{"compound": "La2Mn2O3Se2", "space_group": "I4/mmm", "system": "-3% uniaxial strain along [100]", "method": "GGA-PBEsol", "largest spin moment on one atom [μB]": 3.576, "energy relative to the unstrained cell [meV/atom]": 6.834, "uniaxial stress, positive in tension [GPa]": -4.297, "measured": "unstrained La2Mn2O3Se2 (tetragonal layered, I4/mmm): ordered moment = 4.5 μB (for Mn, neutron powder diffraction)"}
{"compound": "Ti2CuMnY4O12", "space_group": "P-1", "system": "(001) plane strained biaxially by -3%", "method": "GGA-PBE", "largest spin moment on one atom [μB]": 3.570, "energy relative to the unstrained cell [meV/atom]": 18.00, "mean in-plane stress, positive in tension [GPa]": -8.107}